Simulation summary

compound  space group  case  method  result  measured
KAgSc₂O₄  P3̄m1, trigonal  -  r²SCAN+rVV10  formation energy -2.82 eV per atom  -
Zr₃₂Au₁₄C₁₆PS  P2₁/m, monoclinic  -  r2SCAN meta-GGA  energy above competing phases 77 meV/atom; cohesive energy 6.43 eV/atom; states at Fermi level 0.57 per eV per atom  -
TiRu₄AlSi₂  P4/mmm, tetragonal  -  r2SCAN meta-GGA  root-mean-square Fermi velocity 5.72 10⁵ m/s; plasma frequency along a 4.45 eV; plasma frequency along b 4.45 eV; plasma frequency along c 3.30 eV  -
Co5Ni4Al11  R-3m  -  r2SCAN meta-GGA  volume 12.4 Å³ per atom  -
Ag₂Hg₂SiSe₃S₂  P1, triclinic  -  DFT-LDA  volume 23.4 Å³ per atom  -
ScGa₃N₄  Cmc2₁, orthorhombic  -  HSE06 hybrid DFT  calculated least direct gap 3.62 eV; density 5.33 g/cm³; energy above competing phases 118 meV/atom  -
Lu₂ZnSe₄  P3̄m1, trigonal  -  r²SCAN+rVV10  density 6.82 g/cm³; energy above competing phases 39 meV/atom; cohesive energy 4.79 eV/atom  -
Er₂Pt₉Ga₃  Cmcm, orthorhombic  (101) surface  r2SCAN meta-GGA  work function 4.40 eV  -
Zn₂BeWN₄  I4̄, tetragonal  (110) surface  r2SCAN meta-GGA  surface energy 1.82 J/m²  -
Sc4TaC4Br  P63/mmc  -  r2SCAN meta-GGA  magnetic moment 0.00 μB per atom  -
LaYCu₂O₂Se₂  P4mm, tetragonal  -  r2SCAN meta-GGA  density 6.55 g/cm³; energy above competing phases 19 meV/atom; cohesive energy 5.51 eV/atom  -
KScSe2  R-3m  -  HSE06 hybrid DFT  calculated band gap 2.33 eV  -
Sr₂Ta₂O₇  Cmcm, orthorhombic  -  HSE06 hybrid DFT  magnetic moment 0.00 μB per atom  -
CaInPTe  P6₃mc, hexagonal  (112̄0) surface  r²SCAN+rVV10  surface energy 0.53 J/m²  -
YMg3(AsO4)(SO4)3  P-4m2  -  r2SCAN meta-GGA  shear modulus 52 GPa; Young's modulus 135 GPa  -
Co₄Cr₅O₁₉  P1̄, triclinic  -  r²SCAN+U+rVV10  volume 19.4 Å³ per atom  -
TiTe₅  Cmcm, orthorhombic  (021) surface  r²SCAN+D4  surface energy 0.21 J/m²  -
alpha-GeSe  Pnma  -  r²SCAN+D4  bulk modulus 26 GPa  bulk modulus = 37.9 GPa
Cs4(NH2)2S  P4/mbm  -  r²SCAN+rVV10  calculated least direct gap 0.31 eV  -
LuAlO₃  Pnma, orthorhombic  neutral vacancy on the Lu sublattice  r2SCAN meta-GGA  change of the net moment by a vacancy 3 μB  -
Si₃₉P₂Se₄₀S₃₉  P1, triclinic  -  vdW-DF3-opt2  calculated band gap 0.37 eV  -
Ca7CuZn8O16  Pmn21  -  r²SCANh  calculated band gap 2.04 eV  -
BiNiPd2Te3  P3m1  -  DFT (PBEsol)  bulk modulus 79 GPa  -
rutile TaO₂  -  -  r2SCAN meta-GGA  volume 11.7 Å³ per atom  TaO2 (I41/a): volume = 11.31 Å³/atom (diffraction)